Experimentally, ScAl3 (Pm-3m) has a bulk modulus of 91.5 GPa (L12 ordered cubic, 298 K).
Task: estimate the PBE result for L12 ScAl3 (Pm-3m).
Answer: bulk elastic modulus 87 GPa

Task: estimate the PBEsol result for Mo2Si5C7 (R3m, #160) (at 4 GPa).
Answer: ΔV/V_0 -1.713 %

Task: estimate the PBEsol result for Ru4GeSi (P-6m2).
Answer: density of states within about 0.2 eV of the Fermi energy 1.329 states/eV per atom, spin polarisation of the electronic states near the Fermi level -21.83 % and largest on-site spin moment 0.479 μ_B

Q: What does LDA give for TiAs (F-43m, #216) (remark: doubtful: it includes the strain energy of another functional's geometry)?
A: The energy difference ΔE with respect to the P63/mmc phase is 784.7 meV/atom.